Calculated properties

Compound; Space group; Case; Method; Remark; Result; experimental value
chi-WCo3; -; -; PBEsol; -; "electronic DOS in a window of about ±0.2 eV centered on the Fermi energy 0.757 states/eV per atom; spin polarization near E_F -1.82 %; maximum spin magnetic moment on a single atom 0.308 μB"; -
FeSi; Pm-3m; +3% biaxial strain in the (001) plane, other dimensions held; r²SCAN; doubtful; "electronic DOS in a window of about ±0.2 eV centered on the Fermi energy 0.301 states/eV per atom; ⟨v_F⟩ 1.685 10⁵ m/s"; -
SiSSe; Ima2; +2% biaxial strain in the (010) plane; r²SCAN+D3(BJ); -; "energy relative to the unstrained structure 3.552 meV/atom; mean biaxial stress (tension positive) 1.079 GPa"; -
Ca2AuCu; Fm-3m; -; AM05; -; "elastic tensor component C44 25.92 GPa; Hill-averaged Poisson ratio 0.300; polycrystalline P-wave velocity 3.480 km s⁻¹; polycrystalline transverse sound velocity 1.860 km s⁻¹; elastic Debye temperature θ_D 219.4 K"; -
Pd3In2; I4/mmm; -; PBEsol; -; bulk modulus 147 GPa; -
W6SiAs; Pm-3; -; BLYP; -; mean atomic volume 16 A^3/atom; -
MgSnN2 (magnesium tin nitride); I-42d; -1% uniaxial strain parallel to [100]; DSH; -; computed minimum direct band gap 2.436 eV; unstrained MgSnN2 (alloy, Fm-3m): band gap 2.3 eV
Nb3Co2Cu; P-3m1; -2% uniaxial strain parallel to [11-20]; r²SCAN+rVV10; -; mean atomic volume 14 A^3/atom; -
Be4Si3CN8; C2; -3.6% [001] uniaxial strain, lateral dimensions fixed; PBEsol; -; computed minimum direct band gap 3.591 eV; -
2H-YCuO2; -; (10-10) plane strained biaxially by -0.8%; PBEsol; -; "energy relative to the unstrained structure 1.723 meV/atom; mean biaxial stress (tension positive) -2.144 GPa"; -
ordered TaReS3.5Se0.5; P3m1; -; r²SCAN; -; "electronic DOS in a window of about ±0.4 eV centered on the Fermi energy 0.529 states/eV per atom; spin polarization near E_F 11.72 %; maximum spin magnetic moment on a single atom 0.643 μB"; -
InHOSe; P21/m; -; r²SCAN; -; "one-third of the trace of the high-frequency dielectric tensor 5.023; orientationally averaged refractive index in the long-wavelength limit 2.241"; -
ordered MoSSe0.5Te0.5; P3m1; -; rVV10; without LO-TO splitting; highest Γ-point phonon frequency 361 1/cm; -
HfTi2Re; Immm; -; MACE-MPA-0 (machine-learned potential); -; bulk modulus 160 GPa; -
LaPtAsO; P4/nmm; -; mBEEF; -; mean atomic volume 19 A^3/atom; -
K3BP2; C2/c; -; MACE-MPA-0 (machine-learned potential); -; mean atomic volume 29 A^3/atom; volume 29.20 Å³/atom (diffraction)
ordered Cd0.6Zn0.4S0.8Te0.2; R3m; -; HSE06; -; computed electronic band gap 1.2 eV; -
FrLuO2; P63/mmc; -; r²SCAN+D3(BJ)-ATM; -; computed electronic band gap 2.9 eV; -
TaBSe; R-3m; -; RPA@r²SCAN; -; enthalpy of formation -0.9 eV per atom; -
Ta2PdAuAl2; C2/m; -; HSE03; -; lowest optical-branch frequency at the BZ center (negative for an imaginary mode) 56.46 1/cm; -
RuPt; I41/amd; -; HSE06; -; computed electronic band gap 0.0 eV; -
MoIr2Al; P4/mmm; -; PBEsol; -; enthalpy of formation -0.6 eV per atom; -
LaTiBN; P4/nmm; -; MACE-MPA-0 (machine-learned potential); -; enthalpy of formation -0.9 eV per atom; -
InAl2P2Sb; P3m1; (0001) plane strained biaxially by +3.6%, remaining dimensions unchanged; r²SCAN; -; "energy relative to the unstrained structure 28.75 meV/atom; mean biaxial stress (tension positive) 4.807 GPa"; -
Ag2AuIn; P4/mmm; -; PET-OMat-S (machine-learned potential); -; lowest optical-branch frequency at the BZ center (negative for an imaginary mode) 61.58 1/cm; -
barium monoferrite (BaFe2S4); -; -; PBEsol; -; maximum spin magnetic moment on a single atom 2.120 μB; -
SrMg2F6; P-31m; -; r²SCAN+D3(BJ); -; computed electronic band gap 8.1 eV; -
AcLaTl2S4; P2/m; -; SG4; -; highest zone-center phonon frequency of the computed cell 245.6 1/cm; -
PtCuAl2; I-4m2; -; HSE06; -; computed electronic band gap 0.0 eV; -
Cu2CdSiS2Se2; Fmm2; at 0.5 gigapascals; PBEsol+D3; -; computed electronic band gap 1.0 eV; -
ordered Ge0.5Si2.5C; Pmm2; +1.2% uniaxial strain parallel to [100]; r²SCAN; -; "longest center-to-vertex distance in the Si coordination polyhedron 2.291 Å; strain averaged over the two transverse directions -0.249 %"; -
CsZnAs; C2/m; at 1 GPa; r²SCAN; -; mean atomic volume 32 A^3/atom; -